Computed values

Calculations on ScMg$_{5}$Au$_{4}$ intermetallic (space group R$\bar{3}$m, #166) (ISPIN = 1) with r2SCAN yield a bulk modulus of 81 GPa.
With HSEsol, we obtain for cubic CsSnCl3 (space group Pm-3m) a computed smallest direct band-gap energy E$_{g}$,dir of 1.06 eV, a computed electronic band gap E$_{g}$ with SOC included of 0.69 eV, a crystal density of 3.54 g cm⁻³ and a decomposition energy (negative if stable) of 21 meV atom⁻¹. As measured, it has a band gap of 2.83 eV (cubic perovskite, powder, 300 K, UV-visible diffuse reflectance). As measured, CsSnCl3 (monoclinic, P21/c) has a density of 3.46 g/cm³ (single crystal, X-ray density).
Calculations on NbFe$_{3}$Al$_{6}$ intermetallic (space group P4mm, #99) with r2SCAN yield a V/N of 13.3 Å³/atom.
Calculations on TlBi$_{3}$O$_{4}$Br$_{4}$ (space group Amm2, #38) with HSE06 yield a computed E$_{gap}$ of 1.95 eV.
With HSE06, we obtain for AgZnF$_{5}$ (silver zinc fluoride) (space group P$\bar{1}$, #2) a computed E$_{gap}$ of 2.17 eV.
With HSE06, we obtain for CaYO$_{2}$(NO$_{2}$) (space group Cmm2, #35) a computed smallest direct band-gap energy E$_{g}$,dir of 3.61 eV and a crystal density of 3.29 g cm⁻³.
With HSE06, we obtain for CaPdF$_{6}$ (calcium palladium fluoride) (space group R$\bar{3}$, #148) a formation energy of -2.41 eV per atom.
With r2SCAN, we obtain for Heusler ScCu$_{2}$Ga a V/N of 14.4 Å³/atom. In the lab, ScCu2Ga (Fm-3m) shows a volume of 14.59 Å³/atom (diffraction).